Calculations on OsRu3Si4 [R3] with DFT-r2SCAN yield a formation enthalpy of -0.59 eV atom⁻¹.
With DFT-HSE06, we obtain for YBi2O4Cl [P4/mmm] a computed E_gap of 2.37 eV. In the lab, it shows an optical gap of 2.5 eV (from a Tauc plot that assumes an indirect gap, at an unstated temperature, by diffuse reflectance, on a powder).
With r2SCAN+D4, we obtain for BrCuHgSe [Pmma] an electron DOS mass of 0.35 m_0, a smallest splitting between the lowest and next conduction bands near the conduction band minimum of 0.70 eV, a lightest principal electron mass of 0.25 m_0, a maximum directional electron effective mass of 0.55 m_0, an energy of the next band above the CBM at the same k-point, relative to the CBM of 0.82 eV and a hole density-of-states effective mass of 2.77 m_0.
Calculations on CsCuS2 [Cmcm] with r2SCAN+rVV10 yield a mass density of 3.47 g/cm³, an energy relative to competing phases of 103 meV atom⁻¹ and a cohesive energy of 3.45 eV atom⁻¹.
With DFT-HSE06, we obtain for Al2PbS4 [Cccm] a computed E_gap of 3.48 eV.
With DFT-PBE, we obtain for Fe2BeSi [Fm-3m] a volume of 9.8 Å³ per atom.
Calculations on F6Li2Po [P-31m] with DFT-HSE06 yield a computed direct gap Eg^dir of 6.57 eV.
With DFT-r2SCAN, we obtain for BN [P-6m2] a formation enthalpy of -1.37 eV atom⁻¹. Experiment gives BN (phase not stated) a formation enthalpy of -59.97 kcal/mol (298 K, crystalline, fluorine bomb calorimetry).
With phonons alone in r2SCAN, at 300 K, we obtain for CuGaPdPt [P4/nmm] an electron mean free path λ at 300 K (r2SCAN) of 20.0 nm.
Calculations on B2Nb2Ti [P4/mbm] with DFT-r2SCAN yield a formation enthalpy of -0.72 eV atom⁻¹.
With DFT-HSE06, we obtain for Cd2Ge3O8 [C2/m] a computed direct gap Eg^dir of 3.68 eV.
Calculations on spinel In2MgO4 [Fd-3m] with DFT-r2SCAN yield a computed E_gap of 2.60 eV.
With DFT-r2SCAN, we obtain for Sc3GaN [Pm-3m] a mass density of 4.35 g/cm³, an energy relative to competing phases of -83 meV atom⁻¹, a cohesive energy of 5.23 eV atom⁻¹ and a N(EF) of 0.44 per eV per atom.
Calculations on CdCl4Hg2 [C2/m] with DD-RSH-CAM with spin-orbit coupling yield a computed DD-RSH-CAM Eg(min. direct) − Eg(fundamental) of 0.28 eV.
With r2SCAN+rVV10, we obtain for Cs6O2Pt [P-31m] a mass density of 5.06 g/cm³, an energy relative to competing phases of 67 meV atom⁻¹ and a cohesive energy of 2.61 eV atom⁻¹.
With DFT-r2SCAN, we obtain for Ag5Yb [P6_3mc] a volume of 19.6 Å³ per atom.
With r2SCANh, we obtain for KNa(IO3)2 [R3] a formation enthalpy of -0.92 eV atom⁻¹.
With DD-r2SCANH with spin-orbit coupling, we obtain for AgAsNa2 [Cmcm] a DD-r²SCANH Eg(min. direct) − Eg(fundamental) of 0.00 eV.
With vdW-DF3-opt2, we obtain for BrScTe [Pmmn] a formation enthalpy of -1.45 eV atom⁻¹.
With DFT-r2SCAN, we obtain for CaIrIn4 [Pmma] a ρph(300 K) along the best-conducting direction (r2SCAN) of 13.56 micro-ohm cm.
Calculations on PdZr3 [P4/mmm] with DFT-PBE yield a signed spin polarisation of the current (majority +, minority −) of 0.0 %.
Calculations on Ca2N2Zn [I4/mmm] with r2SCAN+rVV10 yield a shear modulus of 50 GPa and an elastic modulus of 126 GPa.
With DFT-PBEsol, we obtain for Ag5GaO2 [P-3m1] a logarithmically averaged phonon energy ħω_log of 13.4 meV and a product λ⟨ω²⟩ of EPC constant and mean square phonon frequency of 68 meV².
With a calculation of effective masses (r2SCAN on PBE0's structure, without spin-orbit coupling), we obtain for Mg2O6TeZn [P1] an avg. mh* of 4.29 m_0, a hole effective mass in the lightest direction of 2.56 m_0, a largest principal effective mass of holes of 6.88 m_0, a hole density-of-states effective mass of 8.22 m_0, an energy separation between the highest and second-highest valence bands at the VBM k-point of 0.22 eV and a minimum energy spacing between the highest and second-highest valence bands near the band edge of 0.06 eV.
With DFT-r2SCAN, we obtain for Ca2H4Pd [I4/mmm] a ρph(300 K) along the best-conducting direction (r2SCAN) of 14.39 micro-ohm cm, a resistivity ratio of the least conductive to the most conductive direction at the r2SCAN level of 1.57, a phonon contribution to the resistivity at 77 K (Ziman formula, r2SCAN meta-GGA) of 0.88 micro-ohm cm, a temperature coefficient of the phonon-limited resistivity at 300 K in r2SCAN of 0.60 % per K, a r2SCAN Drude scattering time τ at 300 K of 14.0 fs and a ħω_p (r²SCAN) of 4.63 eV.
Calculations on FOTi [P2_1/c] (spin polarization neglected) with r2SCAN+rVV10 yield a volume of 11.1 Å³ per atom.
With optB88-vdW, we obtain for Ge2PbSe3 [Cmc2_1] a volume of 26.1 Å³ per atom.
Calculations on Cu3NaSb5 [P6/mmm] with DFT-r2SCAN yield a mass density of 6.33 g/cm³, an energy relative to competing phases of 174 meV atom⁻¹ and a N(EF) of 0.45 per eV per atom.
Calculations on AlNb2Sb3 [P-4m2] with DFT-r2SCAN yield a formation enthalpy of -0.34 eV atom⁻¹.
With DFT-r2SCAN, we obtain for AuPb [P6_3/mmc] a volume of 25.5 Å³ per atom.
Calculations on BiO6ScW [P3] with DFT-r2SCAN yield a net magnetization of 0.00 μB per atom.
With DFT-HSE06, we obtain for HgRh2S4 [Fd-3m] a computed direct gap Eg^dir of 1.82 eV and a computed band gap including spin-orbit coupling of 1.70 eV.